AuCuSc (P4/mmm); r²SCAN; volume: 16.6 Å³ per atom
V6RhSi (Pm-3); PET-OMAD-S (machine-learned potential); shear modulus (Hill average): 94.16 GPa; Young's modulus (Hill average): 244.4 GPa; elastic constant C11: 350.3 GPa; elastic constant C12: 127.1 GPa; elastic constant C44: 84.04 GPa; Poisson's ratio (Hill average): 0.298
CsMgAuSeS (C2/m); GGA-PBEsol; static dielectric constant: 10.2
Ni2Si3Ta (P-4m2); r²SCAN; formation energy: -0.33 eV per atom
CdCu2GeSeTe3 (Cm); GGA-PBEsol; computed band gap: 0.00 eV
CrB-type tungsten monoboride; GGA-PBEsol; volume: 10.3 Å³ per atom; vs measured: WB (I41/amd): volume = 10.27 Å³/atom (diffraction)
Mg2BeS3 (Cc), +4.5% shear strain between [010] and [001]; r²SCAN; static dielectric constant: 7.0
AlBaCu2 (R-3m); vdW-DF3-opt2; formation energy: -0.23 eV per atom
GeH6K2 (P-3m1); RPA@r2SCAN; formation energy: -0.04 eV per atom
ordered Mg0.5Zn0.5Zr (P4/mmm); r²SCAN; computed band gap: 0.00 eV
NbTi5C6 (P-3m1); GGA-PBEsol; bulk modulus: 276 GPa
In2SnF4 (I4/mmm); MS0; electron effective mass: 0.31 electron masses
FeGa2Si (P63/mmc), on the lattice of FeAl2Si; r²SCAN (remark: without LO-TO splitting); highest zone-center phonon: 383 cm⁻¹
ScZn2Zr (Fm-3m); GGA-PBEsol; computed band gap: 0.00 eV
AlPS2SeTe (P1), 2 + 2 superlattice; GGA-PBEsol (remark: doubtful); mean electronic relative permittivity: 7.560; long-wavelength refractive index (mean over directions): 2.750
AgInO8Se2 (C2/m); r²SCAN; formation energy: -0.90 eV per atom